First-principles data

With DFT (r2SCAN), we obtain for CoO₂ (No. 12) a net magnetization of 0.00 μ_B/atom.

With DFT (r2SCAN), we obtain for LiRh₂P₂ (No. 139) a formation energy from the elements of -0.81 eV per atom.

With hybrid DFT (HSE06), we obtain for LiLuO₂ (No. 141) a computed smallest direct gap of 5.88 eV.

With r²SCAN+rVV10, we obtain for Cu₅Ti₂I₁₃ (No. 1) a formation energy from the elements of -0.49 eV per atom.

With DFT (r2SCAN), we obtain for Mg₂CdWN₄ (No. 7) a formation energy from the elements of -0.75 eV per atom.

With r²SCAN+rVV10, we obtain for TlAuI₂ (No. 121) a shear modulus G of 6 GPa and a tensile modulus of 15 GPa.

Calculations on ordered Cs₀.₅Rb₀.₅Te (No. 187) with hybrid DFT (HSE06) yield a computed smallest direct gap of 1.81 eV.

Calculations on KLiFeS₂ (No. 8) with DFT (r2SCAN) yield an atomic volume of 20.3 A^3/atom.

Calculations on LaSb5O12 (R-3m) with DFT (r2SCAN) yield a volumetric mass density of 6.12 g/cm3, a formation energy ΔE_cp relative to the most competing phases of -21 meV per atom and an energy of cohesion of 4.70 eV per atom.

Calculations on Li₃La₃Sb₄ (No. 166) with DFT (r2SCAN) yield a formation energy from the elements of -1.24 eV per atom.

With HSE06+D3, we obtain for SO3I2Cl (C2/m) an atomic volume of 22.4 A^3/atom.

With DFT (r2SCAN), we obtain for MnRhAs (No. 129) an atomic volume of 14.0 A^3/atom. Measurements on MnRhAs (P-62m) find a volume of 15.02 Å³/atom (diffraction).

Calculations on Ca(HF2)2 (Fddd) with DFT-PBE yield an atomic volume of 11.1 A^3/atom.

With DFT (r2SCAN), we obtain for Ir₃PtB₄ (No. 194) a net magnetization of 0.00 μ_B/atom.

Calculations on K₂BaO₂ (No. 122) with DFT (r2SCAN) yield a computed energy gap of 1.91 eV.

Calculations on BaCa2P2 (P-3m1) with DFT (r2SCAN) yield a computed smallest direct gap of 1.82 eV.

Calculations on SrMn₂O₃ (No. 71) with r²SCAN+U yield a net magnetization of 0.00 μ_B/atom.

With DFT-PBE, we obtain for rock-salt MgS (No. 225) a formation energy from the elements of -1.44 eV per atom. In the lab, it shows a formation enthalpy of -346 kJ/mol (298.15 K).

Calculations on YMg₃NiSi (No. 63) with DFT-PBE yield an atomic volume of 19.8 A^3/atom.

With PET-OMat corrected by r²SCAN, by classical dynamics at 300 K, we obtain for LaPrN2 (P3m1) (temperature: 1200) a linear CTE at 300 K (MD, DFT-corrected potential) of 1.4 10⁻⁶/K.

With hybrid DFT (HSE06), we obtain for LuOCl (No. 59) a computed smallest direct gap of 6.70 eV.

With r²SCAN+U, we obtain for ordered Na₀.₄Li₀.₆FeO₂ (No. 2) a computed energy gap of 1.51 eV.

Calculations on LiBaP (No. 194) with r²SCAN+rVV10 yield a computed smallest direct gap of 1.34 eV.

With DFT (r2SCAN), we obtain for ordered In₀.₅Ga₀.₅Te (No. 187) an atomic volume of 34.6 A^3/atom.

With r²SCAN+D4, we obtain for (H₂SO₄)(N₃S₄)(HSO₄) (No. 1) a volumetric mass density of 2.14 g/cm3 and a formation energy ΔE_cp relative to the most competing phases of 160 meV per atom.

With r²SCAN+U, we obtain for SrCaVO₄ (No. 5) a net magnetization of 0.00 μ_B/atom.

With GW (G₀W₀@r²SCAN), we obtain for hexagonal LiSrPO₄ a computed energy gap of 7.52 eV.

Calculations on Ba₂NiSbO₆ (No. 166) with r²SCAN+U yield a volumetric mass density of 6.50 g/cm3 and a formation energy ΔE_cp relative to the most competing phases of -4 meV per atom.

With DFT-PBEsol, we obtain for Rh₂Pd (No. 164) a computed energy gap of 0.00 eV.

Calculations on Li4GeS4 (P42/nmc) with DFT (r2SCAN) yield a volumetric mass density of 2.13 g/cm3 and an energy of cohesion of 3.66 eV per atom. In the lab, Li4GeS4 (orthorhombic, Pnma) shows a density of 2.248 g/cm³ (X-ray density).

Calculations on V₂O₅ (No. 43) with DFT (r2SCAN) yield a formation energy from the elements of -2.42 eV per atom. In experiments on V2O5 (Pmmn), the formation enthalpy is -1600 kJ/mol (298 K).

With DFT (r2SCAN), we obtain for Tl₂Cd₂Te₃ (No. 92) a computed smallest direct gap of 0.99 eV.